Simulation summary

- orthorhombic CdZn6O7 (Imm2), ε_biax = +0.8% in the (010) plane: DFT-PBEsol lattice constant a 3.287 Å, lattice constant b 22.85 Å, lattice constant c 4.650 Å, density 5.864 g/cm³, mean distance to the nearest neighbour 1.991 Å, shortest distance from O to its first shell of neighbours 1.967 Å
- monoclinic PtNi3Ge2Si2 (Pm), ε_biax = +1.2% in the (100) plane: DFT (LDA) density of states within about 0.2 eV of the Fermi level 0.317 states/eV per atom
- TiW6 (Fmmm), +2.4% biaxial strain in the (001) plane: GFN1-xTB (tight binding) energy relative to the unstrained cell 27.31 meV/atom, mean in-plane stress, positive in tension 9.960 GPa
- monoclinic InCu3O2 (P2), ε_biax = +2.4% in the (001) plane: PET-MAD-S 1.6 (machine-learned potential) volume 15.3 Å³ per atom
- rhombohedral Bi2RuFeO6 (R3): MACE-MPA-0 (machine-learned potential) volume 13.0 Å³ per atom
- rhombohedral MgSnSb2 (R3m): DFT (r2SCAN) density of states within about 0.2 eV of the Fermi level 0.105 states/eV per atom
- CaPbHf2O6 (Amm2), at 10 GPa: MACE-MPA-0 (machine-learned potential) volume 13.0 Å³ per atom
- tetragonal ordered Zr0.5Hf0.5O2 (I-4m2): DFT-PBE static dielectric constant 15.0 [experiment: Zr0.5Hf0.5O2 (alloy, mixed orthorhombic/tetragonal): static permittivity = 36 (298 K, 10 nm ALD film, oxygen-rich (10 s ozone dose), 1 kHz, zero bias, small-signal capacitance)]
- trigonal CuCdZnO3 (P3m1): DFT-PBEsol density of states within about 0.4 eV of the Fermi level 0.416 states/eV per atom, spin polarisation near the Fermi level -21.48 %, largest spin moment on one atom 0.385 μB
- B2 CoFe: r²SCAN+rVV10 density of states within about 0.2 eV of the Fermi level 0.331 states/eV per atom, mean Fermi velocity 6.847 10⁵ m/s, spin polarisation near the Fermi level -20.51 %, largest spin moment on one atom 3.056 μB [experiment: ordered moment = 3 μB (B2, for Fe, ordered alloy, approximate value, polarised neutron diffraction)]
- orthorhombic Zn7S6Se (Imm2), under biaxial strain of -1.5% in the (001) plane, other dimensions fixed: mBJ (remark: doubtful: the differences between the cells may be largely numerical noise or rounding) mean electron effective mass 0.26 electron masses
- cubic TiNb (Pm-3m): LDA (VWN) (remark: doubtful: it includes the strain energy of another functional's geometry) energy relative to the Pmmn structure -47.05 meV/atom
- HfGeSi2O8 (Immm): DFT-PBEsol calculated smallest direct gap 2.462 eV
- PdNi3SiGe3 (Pm), +3.38% shear strain between [001] and [010]: PET-OMat-S (machine-learned potential) energy relative to the unstrained cell 3.307 meV/atom, shear stress 2.219 GPa
- Li2MnTa3O8 (R3m): rSCAN net magnetic moment 0.31 μB per atom
- monoclinic ordered MoS0.25Se0.25Te1.5 (Pm), -0.5% uniaxial strain parallel to [010]: r²SCAN+D3(BJ) hole mass (harmonic mean over directions) 1.392 m_e, energy relative to the unstrained cell 0.291 meV/atom, uniaxial stress, positive in tension -0.703 GPa
- ReMoO6, two-dimensional structure, lattice parameters set to WMoO6 values: DFT (LDA) (remark: doubtful) work function 6.35 eV
- tetragonal InAl2 (I4/mmm), at 4 GPa: DFT (LDA) density of states within about 0.2 eV of the Fermi level 0.410 states/eV per atom
- PbTaAsO6 (P312): DFT (r2SCAN) mean electron effective mass 0.62 electron masses
- trigonal Cd4Hg2SSe5 (P3m1), ε_biax = -0.8% in the (11-20) plane: PET-OMAD-S (machine-learned potential) volume 27.6 Å³ per atom
- tetragonal Li4Ti2PbSiO10 (P-4m2): DFT-PBEsol mean electron effective mass 1.93 electron masses
- CdO, two-dimensional structure, under an in-plane biaxial strain of +2.4%: DFT (LDA) calculated band gap 0.00 eV
- NaSb3O9 (P6/mmm): PET-OMat-S (machine-learned potential) volume 14.8 Å³ per atom
- In3GaSe3S, sheet: DFT (r2SCAN) (remark: doubtful) electron affinity 4.28 eV
- orthorhombic Fe2HfSi2 (Pbcm), under biaxial strain of -4.5% in the (100) plane, other dimensions fixed: DFT-PBE density of states within about 0.4 eV of the Fermi level 0.600 states/eV per atom, spin polarisation near the Fermi level -6.62 %, largest spin moment on one atom 0.955 μB, mean in-plane stress, positive in tension -27.40 GPa
- rutile SnO2 (P42/mnm), ε_biax = -1.2% in the (110) plane: rigid-ion Morse (force field) (remark: without LO-TO splitting) highest zone-center phonon frequency 882 cm⁻¹ [experiment: unstrained SnO2 (rutile, P42/mnm): highest zone-centre phonon = 779.5 cm⁻¹ (powder, 80 K, Raman spectroscopy)]
- trigonal MgHg2S3 (P3m1): WC (remark: doubtful: it includes the strain energy of another functional's geometry) formation energy -0.59 eV per atom
- CsAu (Pm-3m), on the lattice of RbAu: DFT-PBEsol mean electron effective mass 0.18 electron masses
- orthorhombic PbZrO3 (Amm2): DFT (r2SCAN) lattice constant a 4.138 Å, lattice constant b 5.896 Å, lattice constant c 6.023 Å, density 7.831 g/cm³, mean distance to the nearest neighbour 2.101 Å, shortest distance from Pb to its first shell of neighbours 2.354 Å [experiment: a = 4.134, b = 5.89, c = 5.897 Å (diffraction, on the paper's own axes); PbZrO3 (Pbam): density = 8.3 g/cm³]
- trigonal LaScO3 (P3m1), at 2 GPa: revPBE mean electron effective mass 1.03 electron masses
- Mg2SnBr6, sheet, -1.5% biaxial strain in its plane: DFT-PBE mean distance to the nearest neighbour 2.725 Å, height between the outermost atoms 3.360 Å, shortest distance from Br to its first shell of neighbours 2.677 Å, longest distance from Br to its first shell of neighbours 2.988 Å
- NaNiSnO4 (Pmc21): DFT (r2SCAN) largest spin moment on one atom 0.960 μB